At the PBE0-1/3 level, Li2GeSSe2 (Cmc21) shows a calculated band gap Eg of 4.12 eV.

At the r²SCAN+D3(BJ) level, SbN2SeS (C2/m) shows a calculated band gap Eg of 0.00 eV.

At the GGA-PBEsol level, BaGa2Te4 (barium gallium telluride) (Cccm) shows a calculated band gap Eg of 0.34 eV.

At the HSE level, ZnWN2 (zinc tungsten nitride) (P63/mmc) (-1.5% (10-10) biaxial strain) shows a calculated band gap Eg of 1.02 eV.

At the rev-vdW-DF2 level, ZnAlBiTe (zinc aluminum bismuth telluride) (Cm) shows a calculated band gap Eg of 0.15 eV.

According to HSE, 8H-SiC has a calculated band gap Eg of 2.68 eV. Experiment gives it a band gap of 2.86 eV (8H, indirect, exciton gap).

At the HSE level, LaCr2SiGeC (P4mm) shows a calculated band gap Eg of 0.00 eV.

At the HSE level, D03 Cu3Al (under biaxial strain of +2% in the (111) plane, other dimensions fixed) shows a calculated band gap Eg of 0.00 eV.

At the WC level, K2HfH6 (potassium hafnium hydride) (P-62m) (+0.5% (0001) biaxial strain) shows a calculated band gap Eg of 3.72 eV.

According to vdW-DF-C09, NaCl-type CdS (ε_[001] = +4.5%, uniaxial) has a calculated band gap Eg of 0.00 eV. When unstrained CdS (phase not stated) is measured, the band gap is 2.4 eV (direct, bulk).

According to evGW0@r²SCAN, Al2BP2As (P3m1) (under biaxial strain of -1.5% in the (10-10) plane, other dimensions fixed) has a calculated band gap Eg of 1.82 eV.

According to mBJ, CaZn5O6 (calcium zinc oxide) (P31m) has a calculated band gap Eg of 3.13 eV.

At the HISS level, B19 MoRh shows a calculated band gap Eg of 0.00 eV. Measurements on MoRh (phase not stated) find a band gap of 0 eV (a metal, no gap).

According to SCAN, Ca2PdCuP2 (calcium palladium copper phosphide) (P-6m2) has a calculated band gap Eg of 0.00 eV.

According to r²SCANh, rhombohedral perovskite BiAlO3 has a calculated band gap Eg of 4.14 eV.

According to GGA-PBEsol, MgYAlPb2 intermetallic (P3m1) has a calculated band gap Eg of 0.00 eV.

According to HSE03, Sn4SSeTe2 (R3m) (with the lattice vectors of Pb4SSeTe2) has a calculated band gap Eg of 0.47 eV.

According to HSE, Li2TiTeO6 (Fm-3m) has a calculated band gap Eg of 3.75 eV. Experimentally, Li2TiTeO6 (Pnn2) has a band gap of 3.67 eV.

According to LDA, Tl2HSBr (P21/m) (under uniaxial strain of +2% in the [100] direction, other dimensions fixed) has a calculated band gap Eg of 1.57 eV.

According to HSE, SnPbGe3Si3 (Pm) has a calculated band gap Eg of 0.26 eV.

At the r²SCAN+SOC level, RbK3N4F2 (Cm) (at 15 gigapascals) shows a calculated band gap Eg of 0.00 eV.

According to TM, NdOs2Al2B (neodymium osmium aluminum boride) (P4/mmm) (remark: doubtful: the cell isn't fully relaxed) has a calculated band gap Eg of 0.00 eV.

At the HSE level, rock-salt ZnO (Fm-3m) shows a calculated band gap Eg of 2.74 eV. Experimentally, ZnO (hexagonal) has a band gap of 3.2 eV (300 K, direct).

According to HSE, BaSrO2 (Pmma) (1 + 1 superlattice) has a calculated band gap Eg of 3.81 eV.